rock-salt lanthanum monosulfide in Fm-3m
functional: GGA-PBE
DOS within ~0.4 eV of E_F: 0.541 states/eV per atom

CaCoSi2O6 pyroxene, uniaxial [010] strain of -2%
functional: PBEsol+U
largest atomic spin magnetic moment: 2.652 μB
expt.: CaCoSi2O6 (C2/c): ordered moment 3.3 μB (for Co, give or take 0.15, by neutron diffraction, on a powder)

TaS2 (tantalum disulfide), free-standing 2D crystal
functional: PET-OMat-S (machine-learned potential)
minimum optical phonon frequency ω_min at the Γ point (imaginary modes negative): 197.0 cm-1

Hf2Zr2CN2 in R3m
functional: GGA-PBEsol
mean atomic volume: 13.5 A^3/atom

A15 Zr3Hg
functional: DFT-LDA
heat of formation: -0.38 eV atom⁻¹

sinoite (disilicon dinitride oxide)
functional: PET-MAD-S 1.6+D3(BJ) (machine-learned potential)
mean atomic volume: 11.8 A^3/atom
expt.: volume 11.82 Å³/atom (diffraction)

SnPb3SSe2Te in Pmm2
functional: HSE
remark: doubtful: it includes the strain energy of another functional's geometry
energy relative to the Pmmm ordering: 9.730 meV atom⁻¹

GeSi3O8 in Cmmm, +1.6% biaxial strain parallel to (001)
functional: PET-OMAD-S (machine-learned potential)
mean atomic volume: 8.4 A^3/atom

HfTe2 (hafnium ditelluride) in P-3m1
functional: PBE+D3(BJ)
ρλ perpendicular to the c-axis: 25.28 10⁻¹⁶ Ω m²
ρλ along the c-axis: 78.16 10⁻¹⁶ Ω m²

Li3AuO in Pm-3m
functional: GGA-PBE
heat of formation: -1.20 eV atom⁻¹

In4Se3S in P3m1
functional: PBE0@PBE
calculated E_g (direct): 1.657 eV

Zn2InAl3O8 in Cm
functional: GGA-PBE
mean atomic volume: 10.8 A^3/atom

Sr2TiRuO6 in I4/m
functional: GGA-PBE
remark: doubtful
spin polarization near E_F: -53.78 %

LaPd in Cmcm
functional: SCAN
DOS within ~0.2 eV of E_F: 0.725 states/eV per atom
⟨v_F⟩: 5.272 10⁵ m/s

MgZn2O3 in Cmc21, -3% biaxial strain parallel to (001)
functional: rigid-ion Morse (force field)
mean atomic volume: 11.5 A^3/atom

CdSnO3 (cadmium metastannate) in R32
functional: RPBE
remark: doubtful: it includes the strain energy of another functional's geometry
heat of formation: -1.18 eV atom⁻¹